{"formula": "face-centered cubic Ag", "xc": "rVV10", "unit-cell edge length a [Å]": 4.170, "measured": "a = 4.08 Å (photographic X-ray diffraction)"}
{"formula": "monoclinic La2MgO6Ti", "sg": "P21/c", "xc": "BLYP", "calculated band gap [eV]": 3.15}
{"formula": "monoclinic F6K3Y", "sg": "P21/c", "xc": "vdW-DF3-opt2", "remark": "without LO-TO splitting", "highest optical phonon frequency at Γ [cm⁻¹]": 456}
{"formula": "AlB2-type B2Y", "sg": "P6/mmm", "xc": "LDA", "unit-cell edge length a [Å]": 3.245, "c-axis lattice parameter [Å]": 3.804, "measured": "a = 3.304, c = 3.846 Å (AlB2 type)"}
{"formula": "cubic Al2Y", "sg": "Fd-3m", "xc": "r2SCAN0", "K_0 [GPa]": 89, "measured": "bulk modulus 80 GPa"}
{"formula": "Ba3V4O13", "sg": "C2/c", "xc": "HSE06", "remark": "of the electrons alone, at long wavelengths", "real part of the refractive index": 1.77, "optical birefringence": 0.0423}
{"formula": "NaSc(SeO3)2", "sg": "Pnma", "case": "on the r2SCAN structure", "xc": "G₀W₀@r2SCAN, plus r2SCAN's shift by spin-orbit coupling", "calculated band gap [eV]": 6.62, "measured": "optical gap 5.5 eV (298 K, UV-vis diffuse reflectance)"}
{"formula": "γ-Ni31Si12", "xc": "RPBE", "net spin moment [Bohr magnetons per atom]": 0.00}